When CaAgAs (P-62m) is measured, the volume is 21.32 Å³/atom (diffraction). LDA gives hexagonal CaAgAs (P6<sub>3</sub>/mmc) a volume per atom of 20.8 Å3/atom.
When unstrained Sr2FeTaO6 (P21/c) is measured, the volume is 12.57 Å³/atom (diffraction). r2SCAN predicts that tetragonal Sr<sub>2</sub>FeTaO<sub>6</sub> (P4/mmm) (+0.5% uniaxial strain parallel to [100]) has a volume per atom of 12.7 Å3/atom.
r2SCAN gives trigonal Al<sub>6</sub>NP<sub>3</sub>Sb<sub>2</sub> (P3m1) (at 4.5 GPa) a relative change in volume ΔV/V<sub>0</sub> of -5.282 %.
WC predicts that W3Mo (Cmmm) (remark: doubtful: it includes the strain energy of another functional's geometry) has an enthalpy of formation of 0.00 eV/atom.
PBE+U gives La4NiCo2O10 (I4/mmm) a cell parameter a of 3.849 Å and a unit-cell parameter c of 27.91 Å.
PET-OMat-S (machine-learned potential) gives orthorhombic PbPd<sub>3</sub>S<sub>4</sub> (Pmmm) a polycrystalline shear modulus in the Voigt-Reuss-Hill approximation of 11.84 GPa and an E<sub>VRH</sub> of 33.50 GPa.
When unstrained HgSe (F-43m) is measured, the volume is 28.07 Å³/atom (diffraction). Stillinger-Weber (force field) predicts that zinc-blende mercury selenide (F-43m) ((001) in-plane biaxial strain of +1.5%) has a volume per atom of 28.5 Å3/atom.
PBEsol gives orthorhombic Cd<sub>2</sub>PbSnS<sub>4</sub> (Cmmm) a softest optical mode frequency at q = 0 (negative if unstable) of 44.97 cm-1.
PBEsol gives orthorhombic Sr<sub>2</sub>ZrTiO<sub>6</sub> (Pmm2) a volume per atom of 12.9 Å3/atom.
BLYP+D3(BJ) gives trigonal Mg<sub>2</sub>CdZnTe<sub>4</sub> (P3m1) (remark: without LO-TO splitting) an ω<sub>max</sub>(Γ) of 292 cm-1.
r2SCAN gives In2GaAs2Sb (Imm2) (remark: without LO-TO splitting) an ω<sub>max</sub>(Γ) of 248 cm-1.
LDA gives a two-dimensional (2D) nanosheet of BiSbS<sub>3</sub> (both in-plane lattice constants changed by +1.6%) (remark: doubtful) an E<sub>vac</sub> − E<sub>VBM</sub> of 6.11 eV.
PBEsol predicts that tetragonal Pb<sub>2</sub>CdH<sub>6</sub> (I4/mmm) has an enthalpy of formation of 0.39 eV/atom.
PBE predicts that tetragonal KNaLi<sub>2</sub>Se<sub>2</sub> (P4mm) ((001) in-plane biaxial strain of -1%) has a cell parameter a of 4.322 Å, a unit-cell parameter c of 7.321 Å, a ρ of 2.841 g/cm³, an average nearest-neighbor distance ⟨d<sub>NN</sub>⟩ of 2.797 Å and a shortest center-to-vertex distance in the Na coordination polyhedron of 3.159 Å.
r²SCAN+D3(BJ) gives CuPt-ordered Ga2PAs (R3m) a volume per atom of 21.4 Å3/atom.
r2SCAN predicts that tetragonal HfTiO<sub>4</sub> (hafnium titanate) (I-4m2) has a calculated smallest direct gap of 2.896 eV.
MACE-MPA-0 (machine-learned potential) predicts that HfZrO4 (Pc) (at 7.5 GPa) has a volume per atom of 11.5 Å3/atom.
PBEsol predicts that orthorhombic CSi<sub>7</sub> (Amm2) (at 1.5 GPa) has a DOS within ~0.2 eV of E<sub>F</sub> of 0.117 states/eV per atom.
PBEsol predicts that Ru4GeSi (P-6m2) has a ρ of 10.47 g/cm³, an average nearest-neighbor distance ⟨d<sub>NN</sub>⟩ of 2.477 Å, a cell parameter a of 4.198 Å, a unit-cell parameter c of 5.248 Å and an avg. 1NN shell distance (Ru site) of 2.682 Å.
LDA+U predicts that trigonal Hf<sub>3</sub>VS<sub>8</sub> (P-3m1) (under biaxial strain of +2% in the (0001) plane, other dimensions fixed) has a total magnetic moment per atom of 0.01 Bohr magnetons per atom.
SevenNet-0 (machine-learned potential) gives orthorhombic In<sub>2</sub>SiO<sub>5</sub> (Pnma) a volume per atom of 13.9 Å3/atom.
PBE predicts that CsCl-type GdCu (at 4 GPa) (remark: doubtful) has a DOS within ~0.2 eV of E<sub>F</sub> of 0.841 states/eV per atom and an average electron speed at the Fermi level of 4.481 10⁵ m/s.
PBEsol gives orthorhombic W<sub>2</sub>CoB<sub>2</sub> (Immm) (-0.5% uniaxial strain parallel to [100]) a DOS within ~0.2 eV of E<sub>F</sub> of 0.476 states/eV per atom, a strain energy of 0.379 meV atom⁻¹ and an applied uniaxial stress (σ > 0 for tension) of -2.192 GPa.
PBE gives orthorhombic FeCoNi<sub>2</sub> (Pmm2) (-1% uniaxial strain parallel to [001]) a calculated bandgap energy of 0.00 eV.
r2SCAN predicts that triclinic Ag<sub>2</sub>MgHgAs<sub>2</sub>S<sub>6</sub> (P1) (-1.5% uniaxial strain parallel to [100]) has a cell parameter a of 6.456 Å, a unit cell dimension b of 6.583 Å, a unit-cell parameter c of 7.795 Å, a ρ of 4.897 g/cm³, an average nearest-neighbor distance ⟨d<sub>NN</sub>⟩ of 2.345 Å and a shortest center-to-vertex distance in the S coordination polyhedron of 2.239 Å.
MEAM (force field) gives rhombohedral Si<sub>7</sub>C<sub>3</sub> (R3m) ((0001) in-plane biaxial strain of -1.5%) a strain energy of 5.642 meV atom⁻¹ and an average in-plane stress (tensile positive) of -4.325 GPa.
PBEsol gives tetragonal CoMnSb (I-4m2) (remark: not the ground state) an enthalpy of formation of -0.04 eV/atom.
PBE+D3(BJ) gives trigonal TaWS<sub>2</sub>Se<sub>2</sub> (P3m1) (remark: doubtful: the average over energy may be far from the value at the Fermi level itself, and can even change the other way) a DOS within ~0.4 eV of E<sub>F</sub> of 0.350 states/eV per atom.
PBE gives rhombohedral Al<sub>2</sub>PAs (R3m) a compression modulus of 75 GPa.
PBE predicts that cubic TaAs (tantalum arsenide) (F-43m) has a ρ of 8.682 g/cm³, an average nearest-neighbor distance ⟨d<sub>NN</sub>⟩ of 2.514 Å, a cell parameter a of 5.806 Å and a shortest interatomic distance involving Ta of 2.514 Å.
PBEsol gives a sheet of TaSnS4 an E<sub>vac</sub> − E<sub>F</sub> of 5.51 eV.
PET-MAD-S 1.6 (machine-learned potential) gives trigonal Sn<sub>2</sub>GeSeTe<sub>2</sub> (P-3m1) a polycrystalline shear modulus in the Voigt-Reuss-Hill approximation of 26.00 GPa, an E<sub>VRH</sub> of 64.93 GPa, a C<sub>11</sub> of 77.63 GPa, a C<sub>12</sub> of 19.90 GPa, a C<sub>13</sub> of 32.38 GPa and a C<sub>33</sub> of 62.84 GPa.